Simulation summary

Crystal, Symmetry, Case, observed, Method, Volume [Å³/atom]
layered LiCoO2, R-3m, -1% biaxial strain in the (10-10) plane, unstrained LiCoO2 (R-3m): volume = 8.06 Å³/atom (diffraction), DFT (PBEsol), 7.8
calcite CaCO3, -, +0.8% biaxial strain in the (0001) plane, unstrained CaCO3 (R-3c): volume = 12.22 Å³/atom (diffraction), DFT (PBEsol), 12.3